Computed values

## MgTiGa6 (space group P4/mmm)
optB86b-vdW results
density of states within about 0.2 eV of the Fermi energy: 0.404 states/eV per atom

## In<sub>2</sub>Al<sub>2</sub>NP<sub>3</sub> (space group Amm2)
PET-OMAD-S (machine-learned potential) results
average volume per atom: 19.9 Å³/atom

## HfTa<sub>2</sub>Zr<sub>3</sub>N<sub>6</sub> (space group P-6m2), in the HfTa<sub>2</sub>Nb<sub>3</sub>N<sub>6</sub> lattice
OFR2 results
theoretical band-gap energy: 0.00 eV

## VMoN (space group P4/nmm)
PBEsol results
average volume per atom: 10.8 Å³/atom

## Ti<sub>2</sub>BC (space group Amm2)
SevenNet-l3i5 (machine-learned potential) results
average volume per atom: 10.1 Å³/atom

## c-Hf<sub>3</sub>N<sub>4</sub>, uniaxial strain ε = -1.5% along [110]
TASK results
theoretical band-gap energy: 1.70 eV
experiment: unstrained Hf3N4 (cubic (c-Hf3N4), I-43d): band gap 1.8 eV

## Pb<sub>6</sub>S<sub>5</sub>Te (space group C2/m)
B1WC results
theoretical minimum vertical band gap: 0.886 eV

## Li5Cl4F (space group R-3m)
PET-MAD-S 1.6 (machine-learned potential) results
average volume per atom: 15.0 Å³/atom

## ScZr<sub>2</sub>Zn<sub>6</sub> (space group P6/mmm)
PBEsol results
single-crystal elastic constant C33: 135.0 GPa
single-crystal elastic constant C44: 67.93 GPa
Voigt-Reuss-Hill Poisson ratio ν<sub>VRH</sub>: 0.243
speed of sound (longitudinal, polycrystalline): 5.307 km s⁻¹
aggregate shear-wave velocity V<sub>S</sub>: 3.094 km s⁻¹
θ<sub>D</sub> from the mean sound velocity: 400.5 K

## BaTiS<sub>3</sub> (space group R-3c), in the BaHfS<sub>3</sub> lattice
HSE06 results
mean NN distance: 2.657 angstrom
average distance from the Ti site to its 6 nearest neighbors: 2.502 angstrom

## La<sub>4</sub>Ge<sub>2</sub>Br<sub>3</sub>Cl (space group Cm)
PET-MAD-S 1.6+D3(BJ) (machine-learned potential) results
lowest q = 0 optical phonon frequency ν<sub>opt</sub> (minus sign if imaginary): 65.72 cm^-1

## HgBe<sub>5</sub>S<sub>3</sub>Se<sub>3</sub> (space group P3m1)
r2SCAN results
remark: without LO-TO splitting
highest optical phonon frequency at Γ: 629 cm^-1

## MnAu2Ga (space group Fm-3m), +2.4% uniaxial strain along [110], other dimensions held
PBEsol results
density of states within about 0.2 eV of the Fermi energy: 0.415 states/eV per atom
Fermi-surface average of v<sub>F</sub>: 7.796 10⁵ m/s
near-E<sub>F</sub> spin polarization: -19.75 %
maximum site-projected spin moment: 3.895 μB
axial stress under uniaxial loading (tensile positive): 3.962 GPa

## GaAlPAs (space group R3m), uniaxial strain ε = -1% along [0001]
PBEsol results
average volume per atom: 21.4 Å³/atom

## Ca2Zn3 (space group Immm)
r2SCAN results
density of states within about 0.2 eV of the Fermi energy: 0.537 states/eV per atom
Drude ħω_p (rms average over x, y and z): 4.885 eV
direction-averaged ρλ: 13.91 10⁻¹⁶ Ω m²

## LiAg2Al3O6 (space group C2/m), on the lattice of LiAg2Ga3O6
PBEsol results
remark: without LO-TO splitting
highest optical phonon frequency at Γ: 649 cm^-1

## La<sub>2</sub>OS<sub>2</sub> (space group Ibam)
HSE06 results
theoretical band-gap energy: 1.89 eV

## Zr2SSe2Te (space group Cm), -1.5% uniaxial strain along [010]
HSE06+D3(BJ) results
average volume per atom: 24.4 Å³/atom

## Sc2In2AlN5 (space group R3m)
PET-OMAD-S+D3(BJ) (machine-learned potential) results
average volume per atom: 10.9 Å³/atom

## WV<sub>2</sub> (space group Fd-3m)
HSE06 results
density of states within about 0.2 eV of the Fermi energy: 0.362 states/eV per atom

## infinite-layer SrCuO<sub>2</sub> (space group P4/mmm), uniaxial strain ε = +2.25% along [100]
HSEsol results
remark: without LO-TO splitting
highest optical phonon frequency at Γ: 567 cm^-1
experiment: unstrained SrCuO2 (Cmcm): highest zone-centre phonon 580 cm⁻¹ (single crystal, polarized far-infrared reflectivity fit)

## GaPS2Se2 (space group P1, triclinic)
PET-OMAD-S (machine-learned potential) results
formation enthalpy: -0.34 eV/atom

## V4GePN2 (space group P-6m2)
HSE06 results
formation enthalpy: -0.86 eV/atom

## Ni<sub>4</sub>LiCu (space group P2/m)
LDA results
density of states within about 0.4 eV of the Fermi energy: 1.322 states/eV per atom
near-E<sub>F</sub> spin polarization: -34.71 %
maximum site-projected spin moment: 0.385 μB